DFT results

2H-silver aluminate, Fe dopant on an Al site (FeAl), on 1 of 8 sublattice sites by HISS → theoretical largest eigenvalue gap in the neighborhood of the Fermi level 3.541 eV, theoretical HOMO-LUMO gap 3.541 eV, net spin magnetic moment per cell 5 Bohr magnetons, maximum local spin moment 4.214 Bohr magnetons; vs experimental value: undoped AgAlO2 (orthorhombic β, Pna21): band gap = 2.95 eV
hexagonal lutetium trihydride, neutral H vacancy (VH) (next to 9 H and 3 Lu), H-rich limit, 24-atom supercell by SevenNet-l3i5 (machine-learned potential) (remark: doubtful) → energy of formation 0.75 eV
calcium ruthenium trioxide (CaRuO$_{3}$) (space group Cmcm) by DFT-PBEsol → volume per atom 10.9 A^3/atom; vs experimental value: CaRuO3 (Pnma): volume = 11.29 Å³/atom (diffraction)
Mn$_{3}$Co$_{2}$Te$_{6}$ (space group R$\bar{3}$) by PBEsol+SOC → density of states N(E) averaged over approximately E$_{F}$ ± 0.4 eV 0.793 states/eV per atom, maximum local spin moment 3.133 Bohr magnetons, maximum absolute local orbital moment 0.067 Bohr magnetons